DFT results

We ran MACE-MPA-0 (machine-learned potential) on trigonal CoFe2Mn (#156) and found that its c44 is 50.02 GPa, its Poisson's ratio (Hill) is 0.256, its longitudinal wave velocity of the polycrystalline aggregate is 5.088 km/s, its polycrystalline shear wave velocity is 2.914 km/s and its θD^el is 437.8 K. When ScAgF4 (R-3m) is calculated with SevenNet-0 (machine-learned potential), the c44 is 11.53 GPa. When rhombohedral SnTiMg2O6 (#146) is calculated with MACE-MPA-0 (machine-learned potential), the c44 is 65.99 GPa, the Poisson's ratio (Hill) is 0.289, the longitudinal wave velocity of the polycrystalline aggregate is 7.420 km/s, the polycrystalline shear wave velocity is 4.042 km/s and the θD^el is 599.8 K. Measurements on Cr (Im-3m) find a C44 of 99 GPa (bcc, 298 K), a Poisson's ratio of 0.21 (polycrystal, 295 K), a longitudinal speed of sound of 6.845 km/s, a transverse speed of sound of 4.005 km/s (polycrystal, 293 K) and a Debye temperature of 630 K (bcc). We ran DFT (LDA) on bcc chromium metal (remark: doubtful) and found that its c44 is 104.6 GPa, its Poisson's ratio (Hill) is 0.309, its longitudinal wave velocity of the polycrystalline aggregate is 7.888 km/s, its polycrystalline shear wave velocity is 4.144 km/s and its θD^el is 623.9 K. We ran DFT-PBEsol on trigonal ordered HgS0.5Te0.5 (#156) and found that its c44 is 11.84 GPa, its Poisson's ratio (Hill) is 0.369, its longitudinal wave velocity of the polycrystalline aggregate is 2.909 km/s, its polycrystalline shear wave velocity is 1.327 km/s and its θD^el is 143.5 K. We ran DFT-PBE on trigonal ordered In0.5Ga0.5Sb (#156) (remark: doubtful) and found that its c44 is 18.05 GPa, its Poisson's ratio (Hill) is 0.263, its empirically estimated Vickers hardness is 3.348 GPa, its longitudinal wave velocity of the polycrystalline aggregate is 3.604 km/s, its polycrystalline shear wave velocity is 2.046 km/s and its θD^el is 210.0 K. When VMoTe2 (P-3m1) is calculated with MACE-MPA-0 (machine-learned potential), the c44 is 65.31 GPa, the Poisson's ratio (Hill) is 0.306, the longitudinal wave velocity of the polycrystalline aggregate is 4.068 km/s, the polycrystalline shear wave velocity is 2.151 km/s and the θD^el is 257.0 K. We ran DFT-PBE on Sn2Ge3Pb3 (P3m1) and found that its c44 is 14.25 GPa, its Poisson's ratio (Hill) is 0.309, its longitudinal wave velocity of the polycrystalline aggregate is 2.909 km/s, its polycrystalline shear wave velocity is 1.529 km/s and its θD^el is 156.3 K. We ran SevenNet-0 (machine-learned potential) on tetragonal Ga2FeTe4 (#111) (remark: not the ground state) and found that its c44 is 14.15 GPa. When tetragonal MnPtCo6 (#123) is calculated with SevenNet-0 (machine-learned potential), the c44 is 70.37 GPa, the Poisson's ratio (Hill) is 0.353, the longitudinal wave velocity of the polycrystalline aggregate is 4.695 km/s, the polycrystalline shear wave velocity is 2.235 km/s and the θD^el is 330.5 K. When trigonal Cu2Ir (#164) is calculated with PET-OMat-S (machine-learned potential), the c44 is 60.91 GPa, the Poisson's ratio (Hill) is 0.320, the longitudinal wave velocity of the polycrystalline aggregate is 4.796 km/s, the polycrystalline shear wave velocity is 2.469 km/s and the θD^el is 350.1 K. When Zn4SSeTe2 (P3m1) is calculated with Stillinger-Weber (force field), the c44 is 27.25 GPa, the Poisson's ratio (Hill) is 0.325, the longitudinal wave velocity of the polycrystalline aggregate is 5.009 km/s, the polycrystalline shear wave velocity is 2.553 km/s and the θD^el is 291.6 K. We ran PET-OMat-S (machine-learned potential) on tetragonal ordered Ge0.9Si0.1 (#119) and found that its c44 is 54.85 GPa, its Poisson's ratio (Hill) is 0.197, its empirically estimated Vickers hardness is 6.675 GPa, its longitudinal wave velocity of the polycrystalline aggregate is 4.934 km/s, its polycrystalline shear wave velocity is 3.031 km/s and its θD^el is 347.6 K. When ZnSn3O4 (I4mm) is calculated with SevenNet-l3i5+D3(BJ) (machine-learned potential) (remark: doubtful: the cell is unstable against strain in DFT), the c44 is 7.59 GPa and the Poisson's ratio (Hill) is 0.314. In the lab, Ga2Au (Fm-3m) shows a Debye temperature of 196 K (fluorite). We ran r²SCAN+D3(BJ) on fluorite-type Ga2Au and found that its c44 is 10.19 GPa, its Poisson's ratio (Hill) is 0.447, its longitudinal wave velocity of the polycrystalline aggregate is 3.210 km/s, its polycrystalline shear wave velocity is 0.994 km/s and its θD^el is 127.3 K. When trigonal ZnCu2SiO4 (#164) is calculated with SevenNet-l3i5 (machine-learned potential), the c44 is 16.53 GPa, the Poisson's ratio (Hill) is 0.393, the longitudinal wave velocity of the polycrystalline aggregate is 6.058 km/s, the polycrystalline shear wave velocity is 2.543 km/s and the θD^el is 385.7 K.